First-principles data

At the r²SCAN+rVV10 level, Rb2KZnCl5 (I4/mcm) shows an atomic volume of 28.7 Å³ per atom.
At the r²SCAN level, Nb3Fe (P2_1/m) shows an atomic volume of 16.6 Å³ per atom.
According to r²SCAN, MoCoB (Pnma) has an atomic volume of 10.1 Å³ per atom. In the lab, it shows a volume of 10.39 Å³/atom (diffraction).
At the r²SCAN level, Cu5Au2Si (I4/mmm) shows an atomic volume of 13.1 Å³ per atom.
According to r²SCAN+U+rVV10, K3Ti2Cl9 (Cmc2_1) has an atomic volume of 25.9 Å³ per atom.
At the r²SCAN level, Cu3MgCr8Se16 (R3m) shows an atomic volume of 20.5 Å³ per atom.
At the r²SCAN level, K3MgIr2O9 (P6_3/mmc) shows an atomic volume of 13.3 Å³ per atom.
According to r²SCAN, K2ErIO6 (R-3m) has an atomic volume of 15.4 Å³ per atom.